| compound | symmetry | case | functional | result |
|---|---|---|---|---|
| Si: silicon with 2 B and 1 N added, and 2 Si removed, in charge state −1, structure cfec21 | - | - | Our DFT code (PBEsol) | energy relative to the starting structure 0.08 eV |
| Zn-doped GaSb (10^19.82 cm⁻³) grown at 450 °C with an anion share of 0.5 | - | - | VASP (PBEsol) | log₁₀ of the valence-band hole concentration in cm⁻³ 19.82; log₁₀ of the charge carried by compensating defects in e per cm³ 13.14; supersaturation expressed as a chemical potential difference -0.376 eV |
| trigonal yttrium oxide fluoride | - | - | an estimate of Ce³⁺'s light (PBEsol ΔSCF and a learned potential's force constants) | estimated ΔE_Stokes(Ce³⁺) 0.12 eV; estimated bandwidth of each component of the Ce³⁺ emission doublet at room temperature 149 meV |
| cesium lanthanum antimonide (CsLa₈Sb₄) | P4/mmm | spin-paired calculation | GGA-PBE | ΔHf -0.64 eV per atom |
| lanthanum rhodium germanide (LaRhGe) | P4/nmm | - | r²SCAN | density 7.90 g/cm³; cohesive energy per atom 5.35 eV per atom; electronic DOS g(EF) 0.52 per eV per atom |
| chalcopyrite cadmium germanium diphosphide | I-42d | - | the study of doping limits (r2SCAN+rVV10, against HSE06's band edges) | E_pin(p-type) − E_VBM -0.10 eV; n-type doping limit below the conduction band minimum 0.09 eV |
| cesium cadmium zinc oxide (Cs₄CdZnO₄) | P2₁2₁2 | - | r²SCAN | density 5.54 g/cm³; E_compound − E_competing phases 30 meV per atom; cohesive energy per atom 2.97 eV per atom |
| ThZrSb | I4/mmm | - | r2SCAN+rVV10 | density 9.18 g/cm³; E_compound − E_competing phases -48 meV per atom; cohesive energy per atom 5.84 eV per atom; electronic DOS g(EF) 0.72 per eV per atom |